Simulation summary

According to EV93, Mg4SnTe5 (Imm2) has a calculated direct band gap of 1.826 eV.
According to SevenNet-l3i5 (machine-learned potential), HfZr4C4O (I4/mmm) (remark: without LO-TO splitting) has a top zone-centre optical mode of 593 cm⁻¹.
At the revTPSS level, Ge4S3Se (Pmm2) shows a calculated direct band gap of 0.917 eV.
At the r2SCAN meta-GGA level, KNiO6I (P312) (-1.2% uniaxial strain along [0001]) (remark: doubtful) shows a hole eff. mass (directional harmonic avg.) of 4.224 m_e.
At the r2SCAN meta-GGA level, ScPd2Al3 (P6/mmm) shows a mean atomic volume of 16.6 Å³/atom.
At the r2SCAN+D3(BJ) level, C30H18 (P21/c) (at 6 GPa) (remark: doubtful) shows a hole eff. mass (directional harmonic avg.) of 0.747 m_e.
According to r2SCAN meta-GGA, Mg3WNi12 (P4/mmm) has a DOS within ~0.4 eV of E_F of 0.661 states/eV per atom, a spin polarisation in the vicinity of the Fermi level of -46.78 % and a largest local spin magnetic moment μ_spin of 0.489 μB.
According to r2SCAN meta-GGA, Y3RhAgPdGa3 (P-6) has a mean atomic volume of 19.8 Å³/atom.
At the r2SCAN meta-GGA level, Bi3As5Te6 (Pm) (-2% biaxial strain in the (001) plane) shows a strain energy E_s of 5.041 meV/atom and a mean biaxial stress (tension positive) of -1.300 GPa.
According to HSE06+D3(BJ), CO2 (carbon dioxide) (C2/c) (at 3 GPa) has a calculated direct band gap of 8.604 eV and a hole eff. mass (directional harmonic avg.) of 2.523 m_e.
At the AM05 level, VPd3 (Pm-3m) (+1% biaxial strain in the (001) plane, other dimensions held) (remark: doubtful) shows a mean Fermi velocity ⟨v_F⟩ of 2.072 10⁵ m/s.
At the DFT-LDA level, Ir2NiCuAl2 (P4mm) (-3.6% uniaxial strain along [110], other dimensions held) shows a DOS within ~0.4 eV of E_F of 0.526 states/eV per atom.
At the r2SCAN meta-GGA level, Sn3Pb3Se5Te (P4mm) shows a hole eff. mass (directional harmonic avg.) of 0.210 m_e.
At the HSE06 hybrid DFT level, Hf3V4N7 (C2/m) shows a calculated energy gap of 0.00 eV.
According to DFT-LDA, ZrSe3 (zirconium triselenide) (Cmcm) has a calculated direct band gap of 0.484 eV.
According to MS0, Y5HfN6 (C2/m) has a DOS within ~0.4 eV of E_F of 0.120 states/eV per atom.
According to N12, SiCoGe (Pnma) (+2% uniaxial strain along [010], other dimensions held) has a DOS within ~0.4 eV of E_F of 0.595 states/eV per atom, a strain energy E_s of 3.397 meV/atom and a uniaxial stress (tension positive) of 4.131 GPa.
As measured, CsCN (Pm-3m) has a formation enthalpy of -121 kJ/mol (298.15 K). According to DFT-LDA, CsCN (cesium cyanide) (Pmmn) has a heat of formation of -0.20 eV atom⁻¹.
At the DFT (PBEsol) level, TaNiGa (P-62m) (+1% biaxial strain in the (0001) plane) shows a mean atomic volume of 14.0 Å³/atom.
According to DFT-LDA, RbCuInF6 (P312) has a net magnetic moment μ of 0.11 Bohr magnetons per atom.
At the r2SCAN meta-GGA level, RbAsH4 (C2) shows an electron band mass of 0.48 m_e.
According to HSE06 hybrid DFT, IrPtNi2Al4 (I4mm) (+3% uniaxial strain along [110], other dimensions held) has a DOS within ~0.2 eV of E_F of 0.290 states/eV per atom.
According to RPA@r2SCAN, WPt3 (P4/mmm) has a heat of formation of -0.23 eV atom⁻¹.
Experimentally, unstrained HfO2 (P21/c) has a volume of 11.53 Å³/atom (diffraction). According to r2SCAN meta-GGA, cotunnite hafnia (+1.5% biaxial strain in the (001) plane) has a mean atomic volume of 9.9 Å³/atom.
According to r2SCAN meta-GGA, TiSi3O8 (P2/m) has a distance from oxygen to the closest atom in its first coordination shell of 1.771 angstrom and a maximum distance from O to its first-shell neighbors of 1.991 angstrom.
According to mBEEF, Mg6SSeTe4 (P3m1) (+3.38% shear strain between [0001] and [11-20]) has a hole eff. mass (directional harmonic avg.) of 0.659 m_e.
Experimentally, unstrained Ba3V2O8 (R-3m) has a band gap of 3.8 eV (powder, diffuse reflectance). At the DFT-LDA level, palmierite-type barium orthovanadate (+1% uniaxial strain along [1-100]) shows a calculated energy gap of 3.63 eV.
According to r2SCAN meta-GGA, Au2InBi2 (P63/mmc) (at 8 GPa) has a mean atomic volume of 24.1 Å³/atom.
At the optPBE-vdW level, Fe5Ga (P4/mmm) shows a net magnetic moment μ of 1.92 Bohr magnetons per atom.
At the PET-OMat-S (machine-learned potential) level, Pb2Hg4SSe5 (P3m1) shows a mean atomic volume of 33.0 Å³/atom.
According to DFT (PBEsol), BaCuPSe4 (I-4) has a θ_D^el of 166.5 K.
At the r2SCAN+rVV10 level, SrGe2I6 (C2/m) (-1% biaxial strain in the (001) plane) shows a maximum distance from I to its first-shell neighbors of 3.270 angstrom and a lattice strain perpendicular to the (001) planes of 1.127 %.